tetragonal Hf₂PdSb₃ [P4̄m2] / GGA-PBEsol / electronic density of states near the Fermi level (within about 0.2 eV) 0.534 states/eV per atom / ħω_p (directional average) 3.845 eV / free-carrier plasma energy in the ab plane 4.550 eV / direction-averaged resistivity scaling figure of merit (ρ0λ) 20.17 10⁻¹⁶ Ω m² / in-plane ρ0 × λ (⊥ c) 15.20 10⁻¹⁶ Ω m²
sylvanite AuAgTe₄ / GGA-PBEsol / E_form -0.07 eV atom⁻¹
K2Ca2BiAs [P4mm], +1.5% biaxial strain in the (001) plane / r²SCAN / energy relative to the unstrained structure 1.765 meV per atom / direction-averaged in-plane stress σip (positive for tension) 0.493 GPa
3R-copper indium oxide, +3.6% shear, axes [0001] and [11̄00] / HSE (remark: without LO-TO splitting) / maximum zone-center phonon frequency (no LO-TO splitting) 674 cm^-1 [measured: unstrained CuInO2 (3-layer polytype, R-3m): highest zone-centre phonon = 678 cm⁻¹ (powder, Raman)]
CdI2-type hafnium(IV) telluride, under 0.5 GPa pressure / HSE06+D3(BJ) / min. optical phonon freq. at Γ (imag. as negative) 105.8 cm^-1
monoclinic ordered Mg₀.₂₅Zn₀.₇₅S₀.₅Se₀.₅ [Pm] / r²SCAN / min. optical phonon freq. at Γ (imag. as negative) 58.17 cm^-1
tetragonal LiAlSiSe₄ [I4̄] / r²SCAN (remark: doubtful) / mh* (harmonic average over directions) 1.286 m_0
tetragonal ordered Sn₀.₁Si₀.₉ [I4̄] / GGA-PBEsol / bulk modulus 86 GPa
GaNbO4 [F-43m], on the lattice of AlNbO4 / HSE / calculated VBM–CBM gap 6.70 eV
rhombohedral SrNiCuGa [R3m] / GGA-PBEsol / elastic Debye temperature θD 279.4 K
NiCu2 [P-3m1], +2.25% uniaxial strain along [11-20], other dimensions held / MEAM (force field) / energy relative to the unstrained structure 4.413 meV per atom / uniaxial stress (tension positive) 5.244 GPa
SrPdIn [P-6m2] / BLYP / volume per atom 29.7 Å³/atom